DFT results

When L10 NbIr is calculated with r2SCAN meta-GGA, the formation energy from the elements is -0.59 eV atom⁻¹.
We ran B3LYP on CaAlSiN3 (space group Cc) and found that its formation energy from the elements is -1.46 eV atom⁻¹.
Experimentally, LiOH (P4/nmm) has a formation enthalpy of -484.9 kJ/mol (tetragonal, 298 K). When tetragonal LiOH (space group P4/nmm, tetragonal) (based on the r²SCAN-rVV10 crystal structure) is calculated with RPA, the formation energy from the elements is -1.67 eV atom⁻¹.
We ran r2SCAN meta-GGA on spinel MnCr2S4 (space group Fd-3m, cubic) and found that its formation energy from the elements is -1.12 eV atom⁻¹.
Measurements on Cr3Si (Pm-3n) find a formation enthalpy of -33 kcal/mol (298 K). When A15 Cr3Si is calculated with MS2, the formation energy from the elements is -0.14 eV atom⁻¹.
When β-LiGaO2 is calculated with r²SCAN+D4, the formation energy from the elements is -2.25 eV atom⁻¹.
When NiWO4 (P2/c) is measured, the formation enthalpy is -270.9 kcal/mol (298 K). We ran HSE06+D3 on NiWO4 (space group P2/c) (remark: D3 may have made this false) and found that its formation energy from the elements is -1.92 eV atom⁻¹.
In experiments on Cs2SO4 (Pnma), the formation enthalpy is -1420 kJ/mol (II, 298 K). When β-Cs2SO4 is calculated with HSE06 hybrid DFT, the formation energy from the elements is -1.94 eV atom⁻¹.
Experimentally, NaI (Fm-3m) has a formation enthalpy of -288 kJ/mol, or -1.49 eV/atom (298 K). When B1 NaI is calculated with SCAN, the formation energy from the elements is -1.45 eV atom⁻¹.
We ran BEEF-vdW on tetragonal HgIn2Te4 (space group I-42m, tetragonal) and found that its formation energy from the elements is -0.26 eV atom⁻¹.
Experiment gives TeO2 (P41212) a formation enthalpy of -322.6 kJ/mol (298 K). When α-TeO2 (space group P41212) is calculated with PBE+D3, the formation energy from the elements is -1.04 eV atom⁻¹.
We ran r2SCAN meta-GGA on monoclinic AgAuTe4 (space group P2/c, monoclinic) and found that its formation energy from the elements is -0.09 eV atom⁻¹.
In experiments on OsS2 (Pa-3), the formation enthalpy is -34.9 kcal/mol (298 K). We ran revTPSS on pyrite-type OsS2 and found that its formation energy from the elements is -0.29 eV atom⁻¹.
When trigonal Ba5Nb4O15 (space group P-3m1, trigonal) is calculated with SCAN, the formation energy from the elements is -3.24 eV atom⁻¹.
Measurements on CuAl2 (I4/mcm) find a formation enthalpy of -40.2 kJ/mol, or -0.139 eV/atom (θ). When theta-CuAl2 is calculated with vdW-DF-cx, the formation energy from the elements is -0.16 eV atom⁻¹.
When HfC (Fm-3m) is measured, the formation enthalpy is -230.3 kJ/mol (B1, 298 K). When rock-salt HfC (space group Fm-3m, cubic) is calculated with GGA-PBEsol, the formation energy from the elements is -0.99 eV atom⁻¹.
When Lu5Sn3 (space group P63/mcm) is calculated with r²SCAN+D4, the formation energy from the elements is -0.76 eV atom⁻¹.
When orthorhombic CsCu2I3 (space group Cmcm, orthorhombic) is calculated with LAK, the formation energy from the elements is -0.75 eV atom⁻¹.
When Co2FeGe (Fm-3m) is measured, the formation enthalpy is -46 kJ/mol (give or take 0.022, at 298 K, by direct synthesis calorimetry). We ran BEEF-vdW on Heusler Co2FeGe (space group Fm-3m, cubic) and found that its formation energy from the elements is -0.15 eV atom⁻¹.
When PbF2 (Fm-3m) is measured, the formation enthalpy is -675.99 kJ/mol, or -2.3354 eV/atom (beta, 298.15 K). We ran rev-vdW-DF2 on PbF2 (space group Fm-3m) and found that its formation energy from the elements is -2.45 eV atom⁻¹.
When monoclinic La2O2(SO4) (space group C2/c, monoclinic) is calculated with BEEF-vdW, the formation energy from the elements is -2.73 eV atom⁻¹.
We ran revPBE+D3 on NaCl-type YbTe and found that its formation energy from the elements is -1.58 eV atom⁻¹.
Measurements on NaBrO3 (P213) find a formation enthalpy of -334.1 kJ/mol, or -0.6925 eV/atom (298.15 K, National Bureau of Standards evaluation of thermochemical measurements). When cubic NaBrO3 (space group P213, cubic) is calculated with HSEsol, the formation energy from the elements is -0.57 eV atom⁻¹.
In the lab, TaN (B35 type, P6/mmm) shows a formation enthalpy of -59 kcal/mol, or -1.28 eV/atom (298 K). When rock-salt TaN is calculated with PET-OMATPES (a learned potential that was trained on r²SCAN), at its own relaxed structure and not DFT's, the formation energy from the elements is -0.93 eV atom⁻¹.
When CrO2 (P42/mnm) is measured, the formation enthalpy is -2.04 eV/atom (298 K). When rutile CrO2 (space group P42/mnm, tetragonal) is calculated with r²SCAN+rVV10, the formation energy from the elements is -2.25 eV atom⁻¹.
As measured, VB2 (P6/mmm) has a formation enthalpy of -203.7 kJ/mol (298 K, phase equilibria). When AlB2-type VB2 (space group P6/mmm) is calculated with AM05, the formation energy from the elements is -0.82 eV atom⁻¹.
We ran r²SCAN-L on BSb (space group F-43m) and found that its formation energy from the elements is 0.32 eV atom⁻¹.
Experimentally, CsH2PO4 (P21/m) has a formation enthalpy of -374 kcal/mol (298 K). When paraelectric CsH2PO4 is calculated with LAK, the formation energy from the elements is -1.97 eV atom⁻¹.
We ran r²SCAN, corrected for spin-orbit coupling on hexagonal K2ReH9 (space group P-62m, hexagonal) and found that its formation energy from the elements is -0.32 eV atom⁻¹.
As measured, ICl (P21/c) has a formation enthalpy of -8.4 kcal/mol (298 K). When monoclinic ICl (space group P21/c, monoclinic) is calculated with MS2 (remark: it relaxed far from the starting structure), the formation energy from the elements is -0.21 eV atom⁻¹.
Measurements on BN (F-43m) find a formation enthalpy of -266.8 kJ/mol (cubic (c-BN), 298 K, fluorine combustion calorimetry). We ran optB86b-vdW on cubic BN (space group F-43m, cubic) and found that its formation energy from the elements is -1.36 eV atom⁻¹.
We ran r2SCAN meta-GGA on Rb4Ge(P2S6)2 (space group C2/c) and found that its formation energy from the elements is -0.81 eV atom⁻¹.